First-principles data

Task: estimate the HSE06 hybrid DFT result for calcium pyrotantalate (Imma, no. 74).
Answer: volume 13.0 Å³/atom
Measurements on Ca2Ta2O7 (Fd-3m) find a volume of 12.67 Å³/atom (diffraction).

Q: What does DFT (PBEsol) give for KBiTe2 (R-3m, no. 166)?
A: The bulk modulus is 28 GPa.

Task: estimate the G0W0 from r²SCAN, before the exciton result for Na6MgZr3Si2O8(PO4)4 (P1, no. 1).
Answer: theoretical band gap by G0W0, before the exciton 7.74 eV

Task: estimate the r²SCAN+rVV10 result for copper(I) tetracyanoborate (P-43m, no. 215).
Answer: density 1.91 g/cm³, energy above competing phases 516 meV/atom and cohesive energy 5.82 eV/atom
When it is measured, the density is 1.849 g/cm³ (from X-ray cell).

Task: estimate the the study of adsorption in HSE06 (starting from r²SCAN's structures) result for Sc4N3 (001) (C2/m, no. 12).
Answer: adsorption energy of H by HSE06 -1.543 eV, adsorption energy of CO by HSE06 -2.40 eV and adsorption energy of H less that of CO by HSE06 0.86 eV

Task: estimate the r²SCAN+rVV10 result for ZnGaPbSb3 (Imm2, no. 44).
Answer: density 6.27 g/cm³, energy above competing phases 78 meV/atom, cohesive energy 2.73 eV/atom and states at Fermi level 0.07 per eV per atom

Q: What does r2SCAN meta-GGA give for MnFe6Ga6 (R-3m, no. 166)?
A: The largest atomic moment is 3.89 μB, the magnetisation is 1.26 T, the size of the spin polarisation at Fermi level is 42 % and the lead of parallel spins over the best other order is 12 meV per magnetic atom.

Q: What does r²SCANh give for Ba8Sr7CaTi16O48 (I4/mmm)?
A: The volume is 12.2 Å³/atom.

Task: estimate the r²SCAN+rVV10 result for tungsten tetraboride (10-11) (P63/mmc, no. 194).
Answer: work function 5.18 eV

Task: estimate the r²SCAN+rVV10 result for In31IrTe16Se32 (Cm, no. 8).
Answer: bulk modulus 19 GPa

Q: What does r2SCAN meta-GGA give for Sc16MgCo24Ir7 (C2/m) (remark: the magnetic order is undecided)?
A: The largest atomic moment is 1.64 μB, the magnetisation is 0.00 T, the size of the spin polarisation at Fermi level is 0.00 % and the lead of parallel spins over the best other order is -3 meV per magnetic atom.

Task: estimate the r²SCAN+D4 result for silver bismuth disulfide (R-3m, no. 166).
Answer: bulk modulus 71 GPa

Q: What does RPBE give for CdZnTe2 (112) (P-4m2, no. 115) (remark: relaxed again to a volume 9% larger than its try's)?
A: The adsorption energy of CO by RPBE is -0.04 eV.

Q: What does r2SCAN meta-GGA give for Co4Ga3Pb (R-3m, no. 166)?
A: The net magnetic moment is 0.00 μB/atom.

Q: What does r2SCAN meta-GGA give for LuMn2Ga2C (P4/mmm, no. 123)?
A: The net magnetic moment is 0.00 μB/atom.

Q: What does r2SCAN meta-GGA give for Mg2Hg (Pnma, no. 62)?
A: The density is 6.60 g/cm³, the energy above competing phases is -12 meV/atom, the cohesive energy is 1.52 eV/atom and the states at Fermi level is 0.34 per eV per atom.

Q: What does rev-vdW-DF2 give for InGaSe2 (P3m1, no. 156)?
A: The volume is 32.2 Å³/atom.

Task: estimate the r²SCAN+rVV10 result for lithium oxychloride (Pm-3m, no. 221).
Answer: formation energy -2.03 eV/atom

Q: What does a search for hops corrected in HSE06 (with a learned potential, which alone relaxed some or all structures) give for Cu2HgGeTe2S2 (Fmm2) (ion: Cu, by: vacancy, directions: 1)?
A: The migration barrier for Cu by vacancies along the easiest path, by HSE06 is 0.65 eV.

Q: What does r²SCAN+rVV10 give for Tl3AsO4 (P63)?
A: The shear modulus is 12 GPa and the Young's modulus is 28 GPa.

Task: estimate the r²SCAN+rVV10 result for Ba2NCl (R-3m, no. 166).
Answer: formation energy -1.66 eV/atom

Q: What does r2SCAN meta-GGA give for ScPuO4 (P2/c, no. 13)?
A: The volume is 11.5 Å³/atom.

Task: estimate the r²SCAN+U result for RaV4O10 (P-1) (remark: the magnetic order is undecided).
Answer: net magnetic moment 0.13 μB/atom

Q: What does r2SCAN meta-GGA give for BiSc6S3 (P21/m, no. 11)?
A: The density is 4.56 g/cm³, the energy above competing phases is 83 meV/atom, the cohesive energy is 4.92 eV/atom and the states at Fermi level is 0.60 per eV per atom.